Q: What does r2SCAN+D3(BJ)-ATM give for W3GeSi5 [Fmm2]?
A: The mean density of states in a window of roughly ±0.4 eV centred on E_F is 0.114 states/eV per atom.

Task: estimate the r2SCAN+D3(BJ) result for SnSTe [P3m1].
Answer: cell length a 3.886 Å, length of lattice vector c 12.56 Å, crystallographic density D_x 5.628 g/cc, mean distance to the closest neighbouring atom 2.728 Å and avg. interlayer spacing 6.280 Å

Task: estimate the SevenNet-0 (machine-learned potential) result for a neutral H interstitial in PdAuSn8 [C2] (30-atom cell, from the pure elements).
Answer: E_form 0.5 eV

Q: What does PBEsol give for the (100) surface plane of magnesium metasilicate (MgSiO3) [C2/m] (15.5 Å film)?
A: The E_vac − E_CBM is 3.3 eV.

Task: estimate the PBEsol result for 3R-CaSi2 [R-3m] (under -1.2% of biaxial strain in the (0001) plane).
Answer: cell length a 3.764 Å and length of lattice vector c 15.74 Å
Measurements on unstrained CaSi2 (3-layer polytype, R-3m) find a = 3.825, c = 15.882 Å (powder X-ray diffraction).

Q: What does SevenNet-0 (machine-learned potential) give for silver indium telluride (AgInTe2) [R3m] (remark: doubtful: it relaxed to a cell whose proportions differ from the given one's by over 8%)?
A: The heat of formation is -0.1 eV per atom.
When AgInTe2 (I-42d) is measured, the formation enthalpy is -115.1 kJ/mol (powder, 298 K, solid-state EMF at 420-489 K).

Q: What does PBE give for a neutral In vacancy (site 1 of 3) in ScIn3O6 [R3] (30-atom cell, from the pure elements)?
A: The E_form is 8.3 eV.

Q: What does MACE-MPA-0+D3(BJ) (machine-learned potential) give for the (11-20) surface of Al3AsSb2 [P3m1] (10.6 Å film)?
A: The surface formation energy is 0.7 J m-2.

Q: What does LDA give for ordered Zr0.5Ti0.5Si [Pmc2_1] (remark: doubtful: it includes the strain energy of another functional's geometry)?
A: The heat of formation is -0.9 eV per atom.

Q: What does EAM (force field) give for the Cu2Al3 (10-11) surface [R-3m] (9.8 Å film)?
A: The surface formation energy is 1.3 J m-2.

Task: estimate the PBE result for the ordered Al0.75In0.25P0.5Sb0.5 (010) surface [Cm] (10.6 Å film).
Answer: E_vac − E_CBM 4.3 eV

Q: What does r²SCAN give for the (11-20) surface of In2NP [R3m] (3.8 Å film)?
A: The ionization potential (IP) is 5.6 eV.

Q: What does PBE+D3(BJ) give for a neutral Zr vacancy in Hf2ZrSe6 [P-3m1] (36-atom cell) (remark: doubtful: the moment doesn't fit the electron count, so bands are partly filled on this k-mesh)?
A: The net μ_spin per cell is 0.667 μB and the maximum spin magnetic moment on a single atom is 0.081 μB.

Q: What does PBE+D3(BJ) give for a sheet of ScSbSe2Te [R3m] (1 layer)?
A: The conduction-band effective mass is 0.12 m₀.

Q: What does PBEsol give for the point defect V_Se^0 in Pb3S2Se [P-3m1] (36-atom cell)?
A: The mean radial displacement of the defect's first coordination shell (positive outward) is -0.109 Å and the largest displacement of a host atom is 0.110 Å.

Task: estimate the LDA result for Pb substituting for Sc in Sc2AlN3 [Immm] (1 in 10) (remark: doubtful: it includes the strain energy of another functional's geometry).
Answer: substitutional energy 8.0 eV

Task: estimate the PET-OMAD-S (machine-learned potential) result for the ordered In0.5Ga0.5S0.5Te0.5 (100) surface [Pmn2_1] (4.1 Å film).
Answer: surface formation energy 0.2 J m-2

Q: What does PBE+D3(BJ) give for ordered BiSbSe0.5S0.5Te2 [Cm]?
A: The avg. interlayer spacing is 9.720 Å.

Task: estimate the PBEsol result for hcp cobalt.
Answer: mean density of states in a window of roughly ±0.4 eV centred on E_F 0.979 states/eV per atom, spin polarisation of the electronic states near the Fermi level -46.90 % and maximum spin magnetic moment on a single atom 1.580 μB
When Co (P63/mmc) is measured, the ordered moment is 1.71 μB (powder, for Co).

Task: estimate the MACE-MPA-0 (machine-learned potential) result for MoPt2-type VNi2.
Answer: V/N 12 Å^3/atom
When it is measured, the volume is 11.57 Å³/atom (diffraction).

Q: What does PBE give for a (001)-cut slab of germanium dioxide (GeO2) (about 11 Å thick)?
A: The ionization potential (IP) is 8.1 eV.

Task: estimate the revTPSS result for the (100) surface plane of germanium diselenide (GeSe2) [Fdd2] (6.9 Å film) (remark: doubtful: it includes the strain energy of another functional's geometry).
Answer: surface formation energy 0.3 J m-2

Q: What does PBEsol give for ordered ZrGe0.5Si1.5N4 [R3m]?
A: The crystallographic density D_x is 5.155 g/cc, the mean distance to the closest neighbouring atom is 1.916 Å, the cell length a is 5.809 Å, the length of lattice vector c is 14.93 Å and the average distance from Zr to its 4 nearest neighbors is 2.083 Å.

Task: estimate the r²SCAN result for ordered Hf1.5Zr0.5CN [Pmm2].
Answer: mean density of states in a window of roughly ±0.4 eV centred on E_F 0.195 states/eV per atom

Task: estimate the r²SCAN result for ordered Ge0.5SiSn0.5C [P3m1].
Answer: cell length a 3.509 Å and length of lattice vector c 8.730 Å

Q: What does PBE give for the InAl2Sb3 (11-20) surface [P3m1] (6.7 Å film)?
A: The E_vac − E_CBM is 4.6 eV.

Task: estimate the MACE-MPA-0 (machine-learned potential) result for the (11-20) surface of GaAlAsSb [P3m1] (4.2 Å film).
Answer: surface formation energy 0.4 J m-2

Task: estimate the PBEsol+D3(BJ) result for ordered CdS0.5Se0.5 [P4/mmm] (remark: doubtful: it includes the strain energy of another functional's geometry).
Answer: heat of formation -0.5 eV per atom

Q: What does PBEsol give for vanadium disulfide (VS2) [P-3m1]?
A: The mean density of states in a window of roughly ±0.2 eV centred on E_F is 0.682 states/eV per atom and the average band velocity magnitude at E_F is 3.449 10⁵ m/s.

Q: What does PBEsol give for the ZrPtSi (110) surface [F-43m] (10.7 Å film)?
A: The mean distance to the closest neighbouring atom is 2.546 Å, the separation of the film's two opposite outermost atomic planes is 8.720 Å and the shortest interatomic distance d_min is 2.438 Å.

Q: What does PBEsol give for the (110) surface of β-SrSi2 [I41/amd] (4.7 Å film)?
A: The surface formation energy is 0.7 J m-2.

Task: estimate the optB88-vdW result for TiSnSe4 [P2/m] (remark: doubtful: it includes the strain energy of another functional's geometry).
Answer: heat of formation -0.7 eV per atom